Crystal, Symmetry, Case, Theory, Remark, ω_max(Γ) [cm⁻¹], expt.
HfVSi2, "Pmmm, No. 47", -, DFT (r2SCAN), without LO-TO splitting, 395, -
wurtzite aluminum antimonide, -, (10-10)-plane biaxial strain: -1.5%, DFT (PBEsol), without LO-TO splitting, 329, unstrained AlSb (F-43m): highest zone-centre phonon = 319 cm⁻¹ (infrared reststrahlen reflectivity)